Calculated properties

1. Ni4TaZrSi4 (Cmmm): DFT-r2SCAN enthalpy of formation -0.67 eV/atom
2. ZnMgTe2 (I-42d), (110) surface, 6.7 Å film: PBEsol+D3(BJ) CBM depth below vacuum 3.50 eV
3. Pb4Rh4TiHf3Li4 (P-43m): DFT-HSE06 volume per atom 16.6 Å3/atom
4. Bi4S2TeSeCl4 (Cm): HSE06+D3 computed band gap 1.81 eV
5. VW2GeSi5 (I4mm), (110) surface, 6.8 Å film: DFT-HSE06 density of electronic states g(E) within roughly 0.2 eV on either side of the Fermi level 0.493 states/eV per atom
6. Sn2GeTe4 (P-1), neutral Ge-site vacancy, 35-atom cell: DFT-r2SCAN mean outward relaxation of the nearest neighbours around the defect 0.056 angstrom, maximum host-atom displacement 0.245 angstrom
7. AgAuScY (P4mm): DFT-r2SCAN unit-cell parameter a 3.491 angstrom, c 7.043 angstrom, density ρ 8.484 g/cm³, mean nearest-neighbor separation 2.971 angstrom, minimum nearest-neighbour distance 2.907 angstrom
8. Sn3PtS7Te (R3m), neutral S-on-Sn antisite, 24-atom cell, from the pure elements: DFT-HSE06 defect formation energy 2.91 eV
9. BiCoLa3 (I4/mcm), (100) surface, 3.7 Å film: DFT-r2SCAN mean nearest-neighbor separation 2.597 angstrom, separation of the film's two opposite outermost atomic planes 1.995 angstrom, minimum nearest-neighbour distance 2.360 angstrom
10. Pb3O4 (lead(II,IV) oxide) (P4_2/mbc), Al replacing Pb (6-fold site), 1 in 12: DFT-HSE06 computed largest Eg near the Fermi energy 1.927 eV, computed energy of the lowest unoccupied state relative to the highest occupied state 0.000 eV [expt.: undoped Pb3O4 (P42/mbc): band gap = 2.1 eV (diffuse reflectance spectroscopy)]
11. AlGaIn2N4 (Amm2), neutral Al-site vacancy, 32-atom cell, from the pure elements: DFT-PBEsol (remark: doubtful: the cell, or its vacuum, may be too small for this result) defect formation energy 8.19 eV
12. Ti4N3 (Cmmm): DFT-PBEsol density of electronic states g(E) within roughly 0.4 eV on either side of the Fermi level 0.475 states/eV per atom
13. NiAl (nickel monoaluminide) (P3m1), (11-20) surface, 6.8 Å film: DFT (LDA) E_vac − EF 4.42 eV [expt.: NiAl (CsCl structure (B2), Pm-3m): work function = 4.81 eV ((110) face, photoemission low-energy cutoff)]
14. Zr3TiN4 (P-1), neutral Zr vacancy (site 2 of 2), 32-atom cell: DFT-r2SCAN density of electronic states g(E) within roughly 0.4 eV on either side of the Fermi level 0.303 states/eV per atom
15. HfAuN (R-3m), (10-11) surface, 12.1 Å film: DFT-PBEsol (remark: doubtful: the cells may differ in a second way, such as a distortion that only some of them made, so their differences needn't come from the stated change) ionization potential 4.77 eV
16. LiCaAs (P4/nmm): DSH computed largest Eg near the Fermi energy 1.920 eV, computed energy of the lowest unoccupied state relative to the highest occupied state 1.920 eV
17. Cd4ZnSeS4 (P1): DFT-HSE06 density ρ 4.809 g/cm³, mean nearest-neighbor separation 2.464 angstrom, unit-cell parameter a 5.845 angstrom, b-axis length 7.140 angstrom, c 7.158 angstrom, avg. distance from Se to its 4 NNs 2.603 angstrom
18. Co2MnTa (Fm-3m): DFT-r2SCAN net magnetic moment μ 1.50 μ_B/atom
19. In4CdAs4Se (R3m), Ge replacing As (site 1 of 4), 1 in 16: DFT-HSE06 computed energy of the lowest unoccupied state relative to the highest occupied state 0.000 eV
20. Pd2Te3 (R-3m), neutral Te on the Pd site, 35-atom cell, Te-rich: r2SCAN+SOC (remark: doubtful: it includes the strain energy of another functional's geometry) defect formation energy 0.22 eV
21. ZrSc2Mg2 (I4/mmm): DFT-r2SCAN unit-cell parameter a 3.266 angstrom, c 22.04 angstrom, density ρ 3.245 g/cm³, mean nearest-neighbor separation 3.150 angstrom, minimum nearest-neighbour distance 3.097 angstrom
22. Bi2CdCa2 (Cmc2_1), (100) surface, 7.1 Å film: vdW-DF2 CBM depth below vacuum 4.11 eV
23. ZrSiO4 (zirconium silicate) (I4_1/amd), vanadium replacing Si, 1 in 8: DD-r2SCANH (remark: doubtful) computed largest Eg near the Fermi energy 3.999 eV [expt.: undoped ZrSiO4 (I41/amd): band gap = 7.1 eV (estimate from synchrotron-excited luminescence spectra)]
24. RhV7 (Im-3m), Au replacing Rh, 1 in 4: r2SCAN+rVV10+SOC density of electronic states g(E) within roughly 0.4 eV on either side of the Fermi level 1.149 states/eV per atom
25. GaN (gallium nitride), As replacing Ga, 1 in 18: SevenNet-l3i5 (machine-learned potential) substitutional energy 3.18 eV
26. GeSe (Cm), neutral Ge vacancy (3-fold site), 30-atom cell, Ge-rich: SevenNet-0 (machine-learned potential) defect formation energy 0.17 eV
27. ZnO2 (Fm-3m): DFT-PBEsol density of electronic states g(E) within roughly 0.4 eV on either side of the Fermi level 1.143 states/eV per atom
28. Ta3AsP2 (P-6m2): DFT-HSE06 density of electronic states g(E) within roughly 0.4 eV on either side of the Fermi level 0.122 states/eV per atom
29. NiIrSr2 (R3m): vdW-DF-C09 density of electronic states g(E) within roughly 0.4 eV on either side of the Fermi level 1.160 states/eV per atom
30. SnSc3O (P4/mbm), (100) surface, 12.3 Å film: r2SCAN+rVV10 density of electronic states g(E) within roughly 0.2 eV on either side of the Fermi level 0.899 states/eV per atom
31. WTa2Zr2C5 (C2/m): r2SCAN-L density of electronic states g(E) within roughly 0.4 eV on either side of the Fermi level 0.333 states/eV per atom
32. VNi (P4/nmm), (110) surface, 10.4 Å film: DFT-HSE06 density of electronic states g(E) within roughly 0.2 eV on either side of the Fermi level 0.587 states/eV per atom